Task: estimate the optB86b-vdW result for TaNi5 in P-62m (-1.5% uniaxial strain along [0001]).
Answer: atomic volume 11.6 Å³ per atom

Task: estimate the PET-OMAD-S (machine-learned potential) result for alpha-Ga2O3 in R-3c, rhombohedral.
Answer: atomic volume 9.7 Å³ per atom
In experiments on Ga2O3 (C2/m), the volume is 10.44 Å³/atom (273 K, diffraction).

Q: What does rMS-RPBEl give for Sc2N in P6_3mc, hexagonal?
A: The atomic volume is 16.5 Å³ per atom.

Task: estimate the HSE06 hybrid DFT result for chalcopyrite ZnGeAs2.
Answer: atomic volume 22.8 Å³ per atom
In experiments on ZnGeAs2 (I-42d), the volume is 22.40 Å³/atom (diffraction).

Q: What does SevenNet-l3i5 (machine-learned potential) give for ordered PtSi0.5Ge1.5 in Pn-3m, cubic?
A: The atomic volume is 17.6 Å³ per atom.

Task: estimate the DFT-LDA result for CsNaS in P4_2/mmc, tetragonal.
Answer: atomic volume 33.9 Å³ per atom
As measured, CsNaS (P4/nmm) has a volume of 30.43 Å³/atom (diffraction).

Task: estimate the rev-vdW-DF2 result for KGaSnS4 in I-4, tetragonal (-0.75% biaxial strain in the (001) plane).
Answer: atomic volume 27.9 Å³ per atom

Task: estimate the PET-OMAD-S (machine-learned potential) result for In2AlP3 in Cmc2_1, orthorhombic.
Answer: atomic volume 23.6 Å³ per atom

Task: estimate the EAM (force field) result for Pd2Ag2Al in I4/mmm, tetragonal (remark: doubtful: it relaxed to a cell whose proportions differ from the given one's by over 8%).
Answer: atomic volume 15.9 Å³ per atom

Task: estimate the GGA-PBEsol result for Sc3GaO in Pmmm.
Answer: atomic volume 16.3 Å³ per atom

Task: estimate the r2SCAN meta-GGA result for ordered Sr3Si0.5Ge0.5O in Imm2, orthorhombic.
Answer: atomic volume 25.7 Å³ per atom

Task: estimate the rev-vdW-DF2 result for LaPtI in P-3m1, trigonal.
Answer: atomic volume 33.1 Å³ per atom

Task: estimate the GFN1-xTB (tight binding) result for wurtzite BP in P63mc (+0.8% uniaxial strain along [11-20]).
Answer: atomic volume 12.1 Å³ per atom
In experiments on unstrained BP (F-43m), the volume is 11.77 Å³/atom (diffraction).

Q: What does SevenNet-l3i5+D3(BJ) (machine-learned potential) give for ScGaAl2N4 in Cm?
A: The atomic volume is 11.6 Å³ per atom.

Q: What does GGA-PBEsol give for CuAgV2O6 in R3?
A: The atomic volume is 10.6 Å³ per atom.

Q: What does r²SCAN+D3(BJ) give for CdAt2 in R-3m, rhombohedral (at 2 GPa)?
A: The atomic volume is 35.9 Å³ per atom.

Task: estimate the MACE-MPA-0 (machine-learned potential) result for Mg2HgSeTe2 in Cm.
Answer: atomic volume 32.9 Å³ per atom

Task: estimate the HSE06 hybrid DFT result for NaCd2InSe2S2 in Fmm2, orthorhombic.
Answer: atomic volume 27.9 Å³ per atom

Q: What does CHGNet 0.3.0 (machine-learned potential) give for In2PbBr2I2 in C2/m (+0.8% biaxial strain in the (100) plane)?
A: The atomic volume is 39.9 Å³ per atom.

Q: What does optPBE-vdW give for cubic CdO2?
A: The atomic volume is 13.2 Å³ per atom.

Task: estimate the HISS result for In5GaAs2Sb4 in C2, monoclinic.
Answer: atomic volume 31.0 Å³ per atom

Task: estimate the DFT-LDA result for Au3TaSe4 in P-43m, cubic.
Answer: atomic volume 26.4 Å³ per atom

Q: What does MS-PBEl give for CaMn2Si2N in I4/mmm, tetragonal (remark: not the ground state)?
A: The atomic volume is 14.9 Å³ per atom.

Q: What does BEEF-vdW give for Ti2ZrMoC4 in Pmmm, orthorhombic?
A: The atomic volume is 10.9 Å³ per atom.